monoclinic Cu6Sn5 | DFT-r2SCAN | adsorption energy of S by r2SCAN: -1.288 eV
Cd2Sn2BiP3 (cadmium tin bismuth phosphide) (C2) | QSGW with the vertex | band gap by QSGW with the vertex: 0.53 eV | least direct gap by QSGW with the vertex: 0.53 eV
LiCdBO3 (P-1) | r2SCAN+rVV10 | bulk modulus: 92 GPa
PaMnSi2 (Pnma) | r2SCAN+rVV10 | shear modulus: 83 GPa | Young's modulus: 206 GPa
2H delafossite CuCrO2 | r2SCAN+U | density: 5.60 g/cm³ | energy above competing phases: -59 meV/atom
delafossite CuGaO2 | DFT-r2SCAN | hole mass in the heaviest direction: 4.29 mₑ | holes' distance to the next band at their edge: 1.00 eV | holes' least distance to the next band, among the states near their edge: 0.71 eV | distance from the holes' edge to the other spin's: 0.00 eV
BiGa7Al24N32 (bismuth gallium aluminum nitride) (Cm) | r2SCANh | volume: 11 Å³ per atom
ordered Ta0.6Nb0.4 (I4/mmm) | optB86b-vdW | magnetic moment: 0.0 μB per atom
NaLi2AsO4 (Pmn21) | DFT-r2SCAN | bulk modulus: 62 GPa
Pd3Ge2 (palladium germanide) (Cmcm), (130)-oriented surface | DFT-r2SCAN | adsorption energy of H by r2SCAN: -0.10 eV | adsorption energy of CO by r2SCAN: -0.962 eV | adsorption energy of H less that of CO by r2SCAN: 0.86 eV
Ti2Ni (Fd-3m) | DFT-r2SCAN | shear modulus: 51 GPa | Young's modulus: 137 GPa
intermetallic Y2Ir2Ga (C2/c), (101)-oriented surface | DFT-r2SCAN | work function: 3.6 eV
CsSb2S4 (P-1), (110)-oriented surface | r2SCAN+rVV10 | surface energy: 0.3 J/m²
Mg2CdO3 (P-3m1) | DFT-r2SCAN | elongation of the equilibrium shape: 1.021 | flatness of the equilibrium shape: 1 | share of the equilibrium shape on its main form of face: 100 % | mean surface energy of the equilibrium shape: 0.89 J/m² | formation energy of a 5 nm particle: -2.277 eV per atom | sphericity of the equilibrium shape: 0.81
CeMgN2 (R-3m) | Slack's formula on r2SCAN's elastic constants | lattice thermal conductivity at 300 K by Slack's formula: 11.5 W/(m K)
Ca3V2O7 (Cmc21) | DFT-r2SCAN | shear modulus: 80 GPa | Young's modulus: 205 GPa
PbZrO3 (Pbam), Sc on Zr's site | the study of a defect (r2SCAN, along one configuration coordinate) | defect's Huang-Rhys factor: 18.2 | room-temperature width of the acceptor's emission band: 0.573 eV
ZrTaC2 (R-3m) | DFT-r2SCAN | mean linear thermal expansion at 300 K in the full quasi-harmonic approximation by r2SCAN: 6.0 10⁻⁶/K | share of the positive part of the expansion at 300 K that modes with a negative Grüneisen parameter cancel, by r2SCAN: 0.00 %
La3Ga3Al2SnO14 (P321) | DFT-HSE06 | calculated least direct gap: 5.65 eV | calculated band gap with spin-orbit coupling: 5.51 eV
MgGa2GeN4 (Pmn2_1) | r2SCAN+rVV10 | density: 5.27 g/cm³ | energy above competing phases: 4 meV/atom | cohesive energy: 4.62 eV/atom
RbDyHgTe3 (rubidium dysprosium mercury telluride) (Cmcm) | DFT-HSE06 (remark: 4f levels left out) | calculated least direct gap: 1.64 eV | calculated band gap with spin-orbit coupling: 1.42 eV
BiTa3O9 (bismuth tantalum oxide) (P2_1/m) | DFT-r2SCAN | electronic permittivity: 5.51 | lowest optical vibration at Γ: -64 cm⁻¹ | highest vibration at Γ, with the longitudinal shift: 961 cm⁻¹
Ba24TaW6ReO48 (Fm-3m), spin-unpolarized | DFT-HSE06 | formation energy: -2.6 eV per atom
intermetallic MnPd4 (I4/m), (121)-oriented surface | RPBE | adsorption energy of H by RPBE: -0.38 eV
Zn2MnTa2O8 (zinc manganese tantalum oxide) (C2/c) | DFT-HSE06 | formation energy: -2.4 eV per atom
ordered Ba0.125Sr0.875Nb2O4 (Cm) | r2SCANh | calculated band gap: 1.8 eV
PbSO3 (P2_1/m) | DFT-HSE06 | formation energy: -1.3 eV per atom; vs measured: PbSO3 (phase not stated): formation enthalpy = -669.9 kJ/mol (298 K)
CaW5B18 (calcium tungsten boride) (P3m1) | DFT-r2SCAN | bulk modulus: 211 GPa
DyCuOSe (P4/nmm) | DFT-r2SCAN (remark: 4f moments left out) | magnetic moment: 0.0 μB per atom
intermetallic ZrNiAu (I4mm), (110)-oriented surface, spin-unpolarized | DFT-r2SCAN | work function: 4.3 eV
Fe6Ge2Si (P-62m) | DFT-r2SCAN | energy of the cheapest swap of two unlike atoms: 0.44 eV
α-quartz SiO2 | DFT-r2SCAN | volume: 13 Å³ per atom; vs measured: volume = 13.03 Å³/atom (diffraction)